First-principles data

When MnIrB (Cmcm) is calculated with r2SCAN, the volume is 10.8 Å³ per atom.
We ran r2SCAN on Ti<sub>7</sub>Al<sub>13</sub> intermetallic (Pmmm) and found that its volume is 15.8 Å³ per atom.
We ran r2SCAN on La<sub>16</sub>FeIr<sub>7</sub>O<sub>48</sub> (lanthanum iron iridium oxide) (P-1) and found that its volume is 14.5 Å³ per atom.
When LiBaSrBiSe (P4/nmm) is calculated with r2SCAN, the volume is 32.4 Å³ per atom.
When lanthanum oxytelluride (La<sub>2</sub>O<sub>2</sub>Te) (P-3m1) is calculated with r2SCAN, the volume is 22.7 Å³ per atom. When La2O2Te (I4/mmm) is measured, the volume is 22.13 Å³/atom (diffraction).
When RbSc<sub>4</sub>FeIrTe<sub>2</sub> (P4/mmm) is calculated with r2SCAN, the volume is 26.0 Å³ per atom.
When CaLa<sub>3</sub>Hf<sub>2</sub>Ru<sub>2</sub>O<sub>12</sub> (P1) is calculated with r2SCAN, the volume is 13.0 Å³ per atom.
We ran r2SCAN+rVV10 on Na2ZnSiTe4 (I-4) and found that its volume is 31.9 Å³ per atom.